Formula & Space group & System & Theory & Result & observed \\
\hline
ZrSSe & P3m1 & - & HSE06@PBE & theoretical band gap 1.30 eV & ZrSSe (alloy, P-3m1): band gap 1.32 eV (optical absorption) \\
ordered Hg0.5Zn0.5S & P3m1 & (11-20) facet, film thickness 7.9 Å & DFT-PBE & electron affinity 4.31 eV & - \\